GGA-PBE gives Li5Mn2Ir7Ga6 (P-4m2) a largest atomic moment of 2.86 μB, a magnetisation of 0.00 T, a size of the spin polarisation at Fermi level of 0.0 % and a lead of parallel spins over the best other order of -146 meV per magnetic atom.

r²SCAN predicts that GdNiPb (P-62m) has a largest atomic moment of 7.10 μB, a magnetisation of 1.33 T, a size of the spin polarisation at Fermi level of 1 % and a lead of parallel spins over the best other order of 5 meV per magnetic atom.

r²SCAN gives LaMnTeO6 (C2/c) a largest atomic moment of 3.27 μB and a magnetisation of 0.00 T.

r2SCAN+D4 gives 3R-niobium diselenide (R3m) (remark: the magnetic order is undecided) a largest atomic moment of 0.55 μB, a magnetisation of 0.15 T, a size of the spin polarisation at Fermi level of 70 % and a lead of parallel spins over the best other order of 3 meV per magnetic atom.

r2SCAN+rVV10 predicts that CsVCl2F (Cmcm) has a largest atomic moment of 2.11 μB, a magnetisation of 0.00 T and a lead of parallel spins over the best other order of -145 meV per magnetic atom.

r2SCAN+U predicts that Cs2Mn5O9 (P-3m1) has a largest atomic moment of 3.78 μB, a magnetisation of 0.00 T and a lead of parallel spins over the best other order of -2 meV per magnetic atom.

r2SCAN+U+rVV10 predicts that Tl2MnCl5 (P4/mmm) has a largest atomic moment of 3.74 μB, a magnetisation of 0.00 T and a lead of parallel spins over the best other order of -58 meV per magnetic atom.

r²SCAN predicts that MnNiSi (Pnma) has a largest atomic moment of 3.15 μB, a magnetisation of 0.99 T, a size of the spin polarisation at Fermi level of 10 % and a lead of parallel spins over the best other order of 54.9 meV per magnetic atom. When it is measured, the net moment is 0.873 μB/atom.

r2SCAN+U gives MnCrF4 (I41md) a largest atomic moment of 4.26 μB, a magnetisation of 0.58 T and a lead of parallel spins over the best other order of -4 meV per magnetic atom.

r²SCAN predicts that Ti2MnSi6 (C222) has a largest atomic moment of 2.27 μB, a magnetisation of 0.18 T, a size of the spin polarisation at Fermi level of 19 % and a lead of parallel spins over the best other order of 0.0 meV per magnetic atom.

r2SCAN+rVV10 predicts that Sr4N2Cl5 (Immm) has a largest atomic moment of 0.18 μB, a magnetisation of 0.00 T and a lead of parallel spins over the best other order of -12 meV per magnetic atom.

r²SCAN gives RbCuFe2O4 (P21) a largest atomic moment of 3.45 μB, a magnetisation of 0.00 T and a lead of parallel spins over the best other order of -459 meV per magnetic atom.

r2SCAN+U predicts that UTi2O6 (C2/m) (remark: the magnetic order is undecided) has a largest atomic moment of 1.68 μB, a magnetisation of 0.21 T and a lead of parallel spins over the best other order of 0.0 meV per magnetic atom.

r²SCAN predicts that Fe3As (Pm-3m) has a largest atomic moment of 2.92 μB, a magnetisation of 1.97 T, a size of the spin polarisation at Fermi level of 20 % and a lead of parallel spins over the best other order of 120 meV per magnetic atom.

r2SCAN+U+rVV10 gives Ag2CoI4 (I-42m) a largest atomic moment of 2.58 μB, a magnetisation of 0.00 T and a lead of parallel spins over the best other order of -2 meV per magnetic atom.

r²SCAN predicts that FeIr (P-6m2) has a largest atomic moment of 2.97 μB, a magnetisation of 0.00 T, a size of the spin polarisation at Fermi level of 0.0 % and a lead of parallel spins over the best other order of -216 meV per magnetic atom.